Task: estimate the HSE06 result for rhombohedral SrGa2Sb2O7 (R32, No. 155).
Answer: calculated smallest valence-to-conduction band separation at the same k-point 4.59 eV, calculated energy gap including spin-orbit interaction 4.32 eV and calculated spin-orbit-corrected direct band-gap energy 4.58 eV

Q: What does r2SCAN+rVV10 give for PtTe2S6 (C2/m)?
A: The calculated smallest valence-to-conduction band separation at the same k-point is 0.80 eV and the calculated energy gap including spin-orbit interaction is 0.68 eV.

Q: What does HSE06 give for Sr6As2PN (P21/c)?
A: The calculated smallest valence-to-conduction band separation at the same k-point is 1.47 eV and the calculated energy gap including spin-orbit interaction is 1.46 eV.

Q: What does HSE06 give for CuGaCl4 (Pna21)?
A: The calculated smallest valence-to-conduction band separation at the same k-point is 3.83 eV and the calculated energy gap including spin-orbit interaction is 3.80 eV.

Q: What does HSE06 give for monoclinic HgCrIrO6 (C2, No. 5)?
A: The calculated smallest valence-to-conduction band separation at the same k-point is 0.69 eV.

Q: What does r2SCAN+rVV10 give for monoclinic Cs6AuCl5 (C2/m, No. 12)?
A: The calculated smallest valence-to-conduction band separation at the same k-point is 4.11 eV and the calculated energy gap including spin-orbit interaction is 3.99 eV.

Task: estimate the HSE06 result for orthorhombic Cs2BaCl4 (Pbam, No. 55).
Answer: calculated smallest valence-to-conduction band separation at the same k-point 6.26 eV and calculated energy gap including spin-orbit interaction 6.22 eV

Task: estimate the HSE06 result for orthorhombic C6H2Br2N2O (P2_12_12_1, No. 19).
Answer: calculated smallest valence-to-conduction band separation at the same k-point 2.81 eV and calculated energy gap including spin-orbit interaction 2.70 eV

Task: estimate the HSE06 result for triclinic YNiF6 (P-1, No. 2).
Answer: calculated smallest valence-to-conduction band separation at the same k-point 3.13 eV

Q: What does HSE06 give for monoclinic PtGaS (P2_1, No. 4)?
A: The calculated smallest valence-to-conduction band separation at the same k-point is 0.69 eV, the calculated energy gap including spin-orbit interaction is 0.60 eV and the calculated spin-orbit-corrected direct band-gap energy is 0.64 eV.

Q: What does HSE06 give for monoclinic TlLaSiS4 (P2_1, No. 4)?
A: The calculated smallest valence-to-conduction band separation at the same k-point is 3.45 eV, the calculated energy gap including spin-orbit interaction is 3.37 eV and the calculated spin-orbit-corrected direct band-gap energy is 3.39 eV.

Q: What does HSE06 give for trigonal Rb2Gd2Te3S (P3m1, No. 156)?
A: The calculated smallest valence-to-conduction band separation at the same k-point is 1.82 eV and the calculated energy gap including spin-orbit interaction is 1.56 eV.

Task: estimate the HSE06 result for monoclinic FeTe2O5Br (P2_1/c, No. 14).
Answer: calculated smallest valence-to-conduction band separation at the same k-point 2.91 eV and calculated energy gap including spin-orbit interaction 2.85 eV

Q: What does HSE06 give for MgFeP2O7 (P-1)?
A: The calculated smallest valence-to-conduction band separation at the same k-point is 4.27 eV.

Q: What does HSE06 give for trigonal CaPd(PO4)2 (P-3, No. 147)?
A: The calculated smallest valence-to-conduction band separation at the same k-point is 3.29 eV and the calculated energy gap including spin-orbit interaction is 3.16 eV.

Q: What does r2SCAN+rVV10 give for monoclinic Tl2CdNpCl8 (P2/m, No. 10)?
A: The calculated smallest valence-to-conduction band separation at the same k-point is 1.65 eV.

Q: What does HSE06 give for VRe2O9 (Cmc21)?
A: The calculated smallest valence-to-conduction band separation at the same k-point is 3.27 eV and the calculated energy gap including spin-orbit interaction is 3.22 eV.

Q: What does HSE06 give for tetragonal Cs2TiI2Br4 (I4/mmm, No. 139)?
A: The calculated smallest valence-to-conduction band separation at the same k-point is 2.17 eV, the calculated energy gap including spin-orbit interaction is 1.89 eV and the calculated spin-orbit-corrected direct band-gap energy is 1.94 eV.
As measured, Cs2TiI2Br4 (alloy, Fm-3m) has an optical gap of 1.13 eV (indirect optical onset).

Q: What does HSE06 give for monoclinic ZnFeSnF6 (C2, No. 5)?
A: The calculated smallest valence-to-conduction band separation at the same k-point is 3.52 eV and the calculated energy gap including spin-orbit interaction is 3.36 eV.

Q: What does HSE06 give for monoclinic Li2MgZrTe4 (P2/m, No. 10)?
A: The calculated smallest valence-to-conduction band separation at the same k-point is 0.49 eV, the calculated energy gap including spin-orbit interaction is 0.18 eV and the calculated spin-orbit-corrected direct band-gap energy is 0.18 eV.

Task: estimate the r2SCAN+U result for trigonal KNaPuBr6 (P-31c, No. 163).
Answer: calculated smallest valence-to-conduction band separation at the same k-point 1.32 eV and calculated energy gap including spin-orbit interaction 1.25 eV

Q: What does HSE06 give for orthorhombic Cu(PF6)F (Imma, No. 74)?
A: The calculated smallest valence-to-conduction band separation at the same k-point is 5.08 eV.

Task: estimate the HSE06 result for monoclinic MnGeS4 (C2/m, No. 12).
Answer: calculated smallest valence-to-conduction band separation at the same k-point 1.37 eV

Q: What does HSE06 give for Cd(CH4N2S)2(SCN)2 (P-1)?
A: The calculated smallest valence-to-conduction band separation at the same k-point is 4.78 eV and the calculated energy gap including spin-orbit interaction is 4.64 eV.